When a neutral Pb interstitial in Pb3SSe2 (space group P-1) (24-atom cell) is calculated with r2SCAN meta-GGA, the maximum change in position of a host atom is 2.213 angstrom.
When the (311) surface plane of fluorite CaF2 (9.8 Å thick layer) is calculated with HSE06 hybrid DFT, the theoretical band-gap energy is 7.71 eV. In experiments on bulk CaF2 (Fm-3m), the band gap is 12.0 eV.
We ran RS-DDH on P substituting for O (site 1 of 5) in β-MgMoO4 (space group C2/m) (1 in 32) and found that its theoretical electronic gap between occupied and empty levels is 2.856 eV, its total spin moment m_s of the cell is 1 Bohr magnetons and its maximum local spin moment is 0.419 Bohr magnetons.
We ran AM05 on the (10-10) surface plane of AlGa2Pd4Ca (space group R-3m) (6.2 Å thick layer) and found that its electron work function is 3.60 eV.
When a Ru-for-Rh substitution (11-fold site) in Rh6ScP4 (space group P-6) (on 1 of 18 sublattice sites) is calculated with PET-OMAD-S (machine-learned potential) (remark: doubtful), the substitution energy E_sub is 0.20 eV.
We ran HSE06 hybrid DFT on the (100) surface plane of PdRhFe (space group P4/nmm) (5.4 Å thick layer) (remark: doubtful: it includes the strain energy of another functional's geometry) and found that its surface formation energy is 1.71 J/m^2.
When the (100) surface plane of PtPdCaGe2 (space group I-4m2) (8.6 Å thick layer) is calculated with HSE12s+SOC, the N(E) within ~0.2 eV of E_F is 0.413 states/eV per atom.
When Zn4Pt5Fe (space group P4/mmm) is calculated with GGA-PBEsol (remark: without LO-TO splitting), the ω_max(Γ) is 257 cm⁻¹.
We ran PET-OMat-S (machine-learned potential) on the (10-10) surface of TiNb2Mo4Al (space group R-3m) (6.5 Å film) and found that its surface formation energy is 2.36 J/m^2.
We ran r2SCAN meta-GGA on BaPdSi (space group P213) and found that its volume per atom is 25.1 Å³ per atom.
We ran r2SCAN meta-GGA on the (11-20) surface plane of LiNbO3-type ULiO3 (10.8 Å thick layer) (remark: doubtful: it includes the strain energy of another functional's geometry) and found that its surface formation energy is 1.13 J/m^2.
When InAl2P2As (space group I-4m2) is calculated with GGA-PBEsol, the heat of formation is -0.40 eV atom⁻¹.